DFT results

Within GGA-PBEsol, TiOSe (#216) (same cell size and shape as ZrOSe) is found to have a lowest zone-center optical phonon frequency (negative if imaginary) of -209.8 cm⁻¹.

SmYAu2Bi4 (#99) was studied in GGA-PBEsol, where its volume per atom equals 25.6 Å³/atom.

Within MACE-MPA-0 (machine-learned potential), ScBiFe2O6 (R3) is found to have a volume per atom of 12.3 Å³/atom.

Within GGA-PBE, Al2B3N4P (#44) (+1.12% shear, axes [001] and [100]) (remark: doubtful) is found to have a static relative permittivity of 10.9.

Within DFT-LDA, Ge2Ga2Te5 (P-3m1) is found to have a N(E) within ~0.2 eV of E_F of 0.355 states/eV per atom, a c11 of 61.14 GPa, a c12 of 51.19 GPa, a c13 of 29.87 GPa, a c33 of 48.01 GPa and a c44 of -1.73 GPa.

Within GGA-PBEsol, WTiIr2Co4 (#38) is found to have a formation enthalpy of -0.34 eV/atom.

Within GGA-PBEsol, Ba2Fe4S3Se3 (Amm2) (+1.5% shear strain between [010] and [001]) (remark: doubtful) is found to have a N(E) within ~0.4 eV of E_F of 0.681 states/eV per atom, an elastic strain energy of 0.294 meV per atom and a τ of 0.298 GPa.

Within r2SCAN+rVV10, CoAuIn2 (#65) is found to have a theoretical band gap of 0.00 eV.

Within PBE+D3(BJ), NbSSe (#164) is found to have a volumetric mass density of 5.809 g/cm3, a mean distance to the closest neighbouring atom of 2.507 Å, a length of lattice vector a of 3.364 Å, a cell length c of 11.90 Å and an average nearest-neighbor distance at the 6-coordinate Nb site of 2.529 Å.

As measured, Ag3SI (R3) has a volume of 23.06 Å³/atom (diffraction). gamma-Ag3SI was studied in PET-OMAD-S+D3(BJ) (machine-learned potential), where its volume per atom equals 21.1 Å³/atom.

Within DFT-LDA, TaMoTe4 (#187) is found to have a N(E) within ~0.2 eV of E_F of 0.549 states/eV per atom.

Within SCAN, a two-dimensional structure of CdGeCl6 (same cell size and shape as CdSiCl6) is found to have an electron affinity χ of 5.21 eV.

ordered ZrGe0.5Si0.5S (#115) was studied in LAK, where its volume per atom equals 18.0 Å³/atom.

tetradymite-type Sb2SeTe2 (R-3m) (+1% biaxial strain in the (0001) plane) was studied in DFT-LDA, where its lowest zone-center optical phonon frequency (negative if imaginary) equals 50.53 cm⁻¹.

Within PET-OMat-S (machine-learned potential), TaMoCo4Ni2 (#38) (-0.8% isotropic strain within the (010) plane) is found to have a volume per atom of 11.7 Å³/atom.

Within optB88-vdW, WN2 (#187) is found to have a theoretical direct band gap of 1.351 eV.

Within vdW-DF2, IrCo (R-3m) (remark: not the ground state) is found to have a N(E) within ~0.2 eV of E_F of 1.399 states/eV per atom, a ⟨v_F⟩ of 3.981 10⁵ m/s, a near-E_F spin polarization of -14.45 % and a max. atomic spin moment m_s of 1.497 Bohr magnetons.

Within GGA-PBE, MgCr4O8 (F-43m) (-0.5% biaxial strain in the (001) plane) is found to have a magnetic moment of 0.77 Bohr magnetons per atom.

BaLaAuSi3 (Amm2) was studied in PET-MAD-S 1.6 (machine-learned potential), where its incompressibility equals 68 GPa.

Within MACE-MPA-0 (machine-learned potential), SnGeSi (#156) is found to have a formation enthalpy of 0.09 eV/atom.

Experimentally, Ta (Im-3m) has a volume of 18.01 Å³/atom (diffraction). Within r²SCAN, bcc Ta is found to have a volume per atom of 18.1 Å³/atom.

CdZn3SSe3 (R3m) was studied in DFT-LDA, where its c13 equals 46.97 GPa, its c33 equals 120.7 GPa, its c44 equals 22.98 GPa, its Poisson's ratio from the Hill-averaged bulk and shear moduli equals 0.333, its v_L (polycrystal) equals 4.429 km s⁻¹ and its isotropic aggregate V_S equals 2.216 km s⁻¹.

TaWCSi (#12) (-1.2% isotropic strain within the (001) plane) was studied in GGA-PBEsol, where its length of lattice vector a equals 11.00 Å, its unit-cell parameter b equals 3.050 Å, its cell length c equals 6.346 Å, its volumetric mass density equals 13.28 g/cm3, its mean distance to the closest neighbouring atom equals 2.240 Å and its min. Si–1NN distance equals 2.449 Å.

Within r²SCAN, Sc4Al3N7 (#166) is found to have a theoretical direct band gap of 2.074 eV.

Within HSE03, YLu3Ni4Sb4 (#215) (at a pressure of 12 GPa) is found to have a theoretical direct band gap of 0.306 eV.

Within GGA-PBE, MgSnO2 (#160) is found to have a volumetric mass density of 4.779 g/cm3, a mean distance to the closest neighbouring atom of 2.105 Å, a length of lattice vector a of 3.322 Å, a cell length c of 38.18 Å and an average nearest-neighbor distance at the 4-coordinate Sn site of 2.344 Å.

Within GGA-PBEsol, ordered In0.5GaAl0.5O3 (#146) (-3% uniaxial strain parallel to [1-100]) is found to have an electron effective mass m* of 0.25 mₑ.

ordered InGa0.5Al0.5O3 (#187) (+2% biaxial strain in (0001), no Poisson relaxation) was studied in r²SCAN, where its lowest zone-center optical phonon frequency (negative if imaginary) equals 90.07 cm⁻¹.

In experiments on unstrained SiO2 (phase not stated), the band gap is 9.0 eV (indirect). orthorhombic tridymite (SiO2) (#20) (+1.6% uniaxial strain parallel to [100]) was studied in HSE, where its theoretical band gap equals 7.27 eV.

Ti4Ir5Ni (#123) was studied in RPBE (remark: doubtful: it includes the strain energy of another functional's geometry), where its formation enthalpy equals -0.68 eV/atom.

Within SevenNet-0 (machine-learned potential), NaTiSSe (#25) (remark: without LO-TO splitting) is found to have a highest-frequency Γ mode without LO–TO splitting of 303 cm⁻¹.

TaVRu2 (P4/mmm) was studied in GGA-PBE, where its volume per atom equals 14.8 Å³/atom.